Calculated properties

| compound | symmetry | functional | result | experiment |
|---|---|---|---|---|
| EuAuSb | P63/mmc, #194 | PBE | volume per atom 27.1 A^3/atom | volume = 26.70 Å³/atom (diffraction) |
| barium cadmium tantalate | P-3m1, #164 | r2SCAN | r2SCAN electronic dielectric constant 4.37 | - |
| K2MnAs | P4/nmm, #129 | r2SCAN | volumetric mass density 2.20 g/cm3; E_compound − E_competing phases 46 meV/atom; cohesive energy 2.42 eV/atom; DOS at the Fermi level 0.40 per eV per atom | - |
| silicon | I-42d, #122 | r2SCAN | formation energy 0.26 eV/atom | - |